Task: estimate the PBEsol result for In4Al2P3Sb3 [Cm].
Answer: mass per unit volume 4.830 g/cc, average nearest-neighbor distance 2.563 Å, a-axis length 18.65 Å, length of lattice vector b 4.309 Å, c lattice constant 8.538 Å and angle β between the conventional lattice vectors a and c 103.2 °

Q: What does PBE give for B3AlP3Sb [Amm2, #38]?
A: The mass per unit volume is 3.732 g/cc, the average nearest-neighbor distance is 2.084 Å, the a-axis length is 3.277 Å, the length of lattice vector b is 7.415 Å, the c lattice constant is 10.04 Å and the ⟨d⟩ from the B site to its 4 NNs is 2.106 Å.

Q: What does r²SCAN give for ThIr [Cmcm, #63]?
A: The mass per unit volume is 15.02 g/cc, the average nearest-neighbor distance is 2.900 Å, the a-axis length is 3.915 Å, the length of lattice vector b is 11.45 Å, the c lattice constant is 4.186 Å and the ⟨d⟩ from the Ir site to its 2 NNs is 2.900 Å.

Q: What does PBEsol give for Na2AgAl3O6 [C2/c, #15]?
A: The mass per unit volume is 4.637 g/cc, the average nearest-neighbor distance is 2.039 Å, the a-axis length is 11.10 Å, the length of lattice vector b is 8.652 Å, the c lattice constant is 4.983 Å and the angle β between the conventional lattice vectors a and c is 97.91 °.

Q: What does PBEsol give for Ga7P4As3 [Cm, #8]?
A: The mass per unit volume is 4.694 g/cc, the average nearest-neighbor distance is 2.374 Å, the a-axis length is 17.04 Å, the length of lattice vector b is 3.914 Å, the c lattice constant is 9.573 Å and the angle β between the conventional lattice vectors a and c is 112.0 °.

Q: What does PBE+D3(BJ) give for Ag2Ga2SSe3 [P3m1]?
A: The mass per unit volume is 5.372 g/cc, the average nearest-neighbor distance is 2.485 Å, the a-axis length is 3.862 Å, the c lattice constant is 14.94 Å and the ⟨d⟩ from the Ag site to its 4 NNs is 2.502 Å.

Q: What does PBE give for HfN [P-6m2]?
A: The mass per unit volume is 13.30 g/cc, the average nearest-neighbor distance is 2.301 Å, the a-axis length is 3.093 Å, the c lattice constant is 2.901 Å and the ⟨d⟩ from the Hf site to its 6 NNs is 2.301 Å.
In the lab, HfN (Fm-3m) shows a density of 14 g/cm³ (theoretical density).

Task: estimate the PBE result for WMoN2 [C2/c, #15] (remark: doubtful: the cells may differ in a second way, such as a distortion that only some of them made, so their differences needn't come from the stated change).
Answer: mass per unit volume 12.61 g/cc, average nearest-neighbor distance 2.179 Å, a-axis length 5.710 Å, length of lattice vector b 9.894 Å, c lattice constant 5.739 Å and angle β between the conventional lattice vectors a and c 90.02 °

Q: What does LDA give for As [Pm-3m, #221]?
A: The mass per unit volume is 6.504 g/cc, the average nearest-neighbor distance is 2.674 Å, the a-axis length is 2.674 Å and the ⟨d⟩ from the As site to its 6 NNs is 2.674 Å.
As measured, As (grey, rhombohedral, R-3m) has a density of 5700 kg/m³.

Q: What does PBEsol give for Al2O3 [R-3, #148]?
A: The mass per unit volume is 3.751 g/cc, the average nearest-neighbor distance is 1.855 Å, the a-axis length is 4.820 Å, the c lattice constant is 13.46 Å and the shortest Al nearest-neighbor distance is 1.839 Å.
As measured, Al2O3 (α (corundum), R-3c) has a density of 3.97 g/cm³ (298 K).

Q: What does PBEsol give for Hg2Zn2As2BrCl [P3m1]?
A: The mass per unit volume is 6.302 g/cc, the average nearest-neighbor distance is 2.502 Å, the a-axis length is 4.156 Å, the c lattice constant is 14.04 Å and the ⟨d⟩ from the As site to its 4 NNs is 2.437 Å.

Q: What does PBEsol give for perovskite KZnF3 [Pm-3m] (+1% uniaxial strain along [001])?
A: The mass per unit volume is 3.993 g/cc, the average nearest-neighbor distance is 2.196 Å, the minimum distance from F to its nearest neighbors is 2.024 Å, the maximum distance from F to its first-shell neighbors is 2.049 Å and the mean lateral strain ε_lat is -0.266 %.
As measured, unstrained KZnF3 (cubic perovskite, Pm-3m) has a density of 4.024 g/cm³ (295 K, X-ray density).

Q: What does PBE give for NiCO3 [R-3c] (spins alternating (0001) planes)?
A: The mass per unit volume is 4.277 g/cc and the average nearest-neighbor distance is 1.454 Å.
Experiment gives NiCO3 (calcite type, R-3c) a density of 4.3886 g/cm³ (299 K, X-ray).

Q: What does PBE give for In2CO [R3m, #160]?
A: The mass per unit volume is 6.245 g/cc, the average nearest-neighbor distance is 2.206 Å, the a-axis length is 3.676 Å, the c lattice constant is 17.56 Å and the ⟨d⟩ from the In site to its 4 NNs is 2.236 Å.

Task: estimate the PBEsol result for body-centered cubic Ni.
Answer: mass per unit volume 9.320 g/cc, average nearest-neighbor distance 2.386 Å, a-axis length 2.755 Å and shortest Ni nearest-neighbor distance 2.386 Å
In the lab, Ni (bcc, Im-3m) shows a = 2.82 Å (film, for GaAs(001), epitaxial on GaAs(001), grown at 170 K). In the lab, Ni (fcc, Fm-3m) shows a density of 8880 kg/m³.

Q: What does PBE+D3(BJ) give for AuGaCl4 [C2/m, #12]?
A: The mass per unit volume is 4.824 g/cc, the average nearest-neighbor distance is 2.440 Å, the a-axis length is 11.66 Å, the length of lattice vector b is 3.555 Å, the c lattice constant is 6.959 Å and the angle β between the conventional lattice vectors a and c is 102.8 °.

Q: What does PBEsol give for FeSb2 [Pnnm, #58]?
A: The mass per unit volume is 8.588 g/cc, the average nearest-neighbor distance is 2.525 Å, the a-axis length is 5.775 Å, the length of lattice vector b is 6.428 Å, the c lattice constant is 3.118 Å and the ⟨d⟩ from the Fe site to its 6 NNs is 2.541 Å.
As measured, it has a density of 8.27 g/cm³ (marcasite, from X-ray cell) and a = 5.833, b = 6.538, c = 3.197 Å (diffraction, on the paper's own axes).

Task: estimate the PBE+D3(BJ) result for Sn5CuO6 [Pmm2, #25].
Answer: mass per unit volume 6.059 g/cc, average nearest-neighbor distance 2.125 Å, a-axis length 3.935 Å, length of lattice vector b 11.16 Å, c lattice constant 4.700 Å and ⟨d⟩ from the Cu site to its 4 NNs 1.964 Å

Q: What does PBE give for Zr2HfN3 [Immm, #71]?
A: The mass per unit volume is 9.309 g/cc, the average nearest-neighbor distance is 2.268 Å, the a-axis length is 3.235 Å, the length of lattice vector b is 4.572 Å, the c lattice constant is 9.721 Å and the ⟨d⟩ from the Hf site to its 6 NNs is 2.262 Å.

Task: estimate the PBEsol result for ε-FeSi [P2_13, #198].
Answer: mass per unit volume 6.517 g/cc, average nearest-neighbor distance 2.260 Å, a-axis length 4.406 Å and ⟨d⟩ from the Fe site to its 13 NNs 2.520 Å
In experiments on it, the density is 6.1 g/cm³ (cubic, 298 K) and a = 4.48 Å (fersilicite).

Task: estimate the LDA result for Sr2ZrRuO6 [P4/mcc, #124].
Answer: mass per unit volume 6.149 g/cc, average nearest-neighbor distance 2.098 Å, a-axis length 5.604 Å and c lattice constant 7.971 Å

Task: estimate the rev-vdW-DF2 result for SnGeSb8S14 [P2/m, #10].
Answer: mass per unit volume 4.675 g/cc, average nearest-neighbor distance 2.707 Å, a-axis length 6.806 Å, length of lattice vector b 3.916 Å, c lattice constant 21.52 Å and angle β between the conventional lattice vectors a and c 90.20 °

Task: estimate the PBE result for In [Fm-3m].
Answer: mass per unit volume 7.019 g/cc, average nearest-neighbor distance 3.374 Å, a-axis length 4.772 Å and ⟨d⟩ from the In site to its 12 NNs 3.374 Å
As measured, In (distorted ccp, I4/mmm) has a density of 7.31 g/cm³.

Q: What does LDA give for La2BiTiO6 [Fm-3m, #225]?
A: The mass per unit volume is 7.439 g/cc, the average nearest-neighbor distance is 2.146 Å, the a-axis length is 8.258 Å and the ⟨d⟩ from the Bi site to its 6 NNs is 2.216 Å.